Computed values

crystal; space group; method; remark; result; expt.
SrLa2GaN; P4/mmm; r²SCAN+rVV10; -; "absorption cross section per particle volume (C_abs/V) for a small sphere immersed in water, 400 to 700 nm 21 μm²/μm³; absorption cross section per particle volume (C_abs/V) for a small sphere immersed in water, 700 to 1350 nm 6.0 μm²/μm³"; -
C2H5NS; P21/c; r²SCAN+rVV10 shifted to the HSE06 gap; -; "direct-transition absorption onset at α = 1 × 10⁴ cm⁻¹ 3.93 eV; calculated E_onset − Eg 0.15 eV; direct-transition absorption onset at α = 10 × 10⁴ cm⁻¹ 4.47 eV; 589 nm absorption coefficient due to k-conserving transitions 0.00 per μm; ideal solar cell efficiency for a 0.5 μm thick absorber with direct absorption only 0.1 %"; -
BaSr7CoFe7O24; R3m; r²SCAN+U; -; "electron occupation of the 5p subshell per barium atom 5.9; normalized first moment of the occupied Ba 5p projected density of states about EF -10.20 eV; electron occupation of the 3d subshell per cobalt atom 6.7; normalized first moment of the occupied Co 3d projected density of states about EF -5.28 eV; electron occupation of the 3d subshell per iron atom 5.6; normalized first moment of the occupied Fe 3d projected density of states about EF -6.01 eV"; -
Tl2ZnBr4; P21/m; r²SCAN+rVV10; -; "electron occupation of the 6s subshell per thallium atom 2.0; barycentre of the filled part of the Tl 6s band referenced to the valence band edge Ev -3.35 eV; electron occupation of the 6p subshell per thallium atom 0.8; electron occupation of the 3d subshell per zinc atom 10; barycentre of the filled part of the Zn 3d band referenced to the valence band edge Ev -5.70 eV; electron occupation of the 4p subshell per bromine atom 5.5"; -
Ti3Ga; Pmmn; DFT (r2SCAN); -; ρλ along the worst axis 30.0 ×10⁻¹⁶ Ω m²; -
CaMnO3 (calcium manganate); Cmcm; hybrid DFT (HSE06); -; calculated minimum direct band gap 2.79 eV; CaMnO3 (Pnma): band gap = 1.55 eV (onset of optical conductivity)
Sm2TmIn3Te6; C2/m; r²SCAN+rVV10; 4f levels left out; bandgap calculated with spin–orbit coupling (SOC) 0.00 eV; -
LaSc2Ga4; Immm; DFT (r2SCAN); metallic, and in good metals electrons carry most of the heat; "ratio of bulk modulus to shear modulus 1.47; speed of longitudinal sound waves 5.15 km/s; transverse speed of sound 3.08 km/s; vm 3.41 km/s; ΘD 363 K; amorphous limit of the lattice thermal conductivity 0.81 W/(m·K)"; -
Mg6IrPt5; Cmmm; DFT (r2SCAN); -; D(EF) 0.25 per eV per atom; -
RbKNp2Cl8; P-1; r²SCAN+rVV10; -; formation enthalpy -2.41 eV atom⁻¹; -
K3Na2IrO6; C2/m; DFT (r2SCAN); -; mean atomic volume 14.3 A^3/atom; -
YbCdTiSbO7; Imma; DFT (r2SCAN); -; m(Yb) 0.90 μ_B; -
CsYCdTe3; Cmcm; r²SCAN+rVV10; -; "E_above_hull 0.0 meV/atom; cohesive energy Ec 3.64 eV atom⁻¹; calculated density 5.37 g/cm3; formation energy with SOC -1.301 eV atom⁻¹"; -
ZnSO4 (anhydrous zinc sulfate); I-4; hybrid DFT (HSE06); -; calculated bandgap 6.69 eV; -
C6H8KN5O2; C2/c; r²SCAN+rVV10; -; "elastic constant C44 3.7 GPa; elastic constant C55 8.8 GPa; elastic constant C66 4.6 GPa; elastic constant C15 5.3 GPa; elastic constant C25 4.0 GPa; elastic constant C35 3.8 GPa"; -
Cs4UO2(CO3)3; C2/c; DFT (r2SCAN); -; hole mass along the b-axis 24 m0; -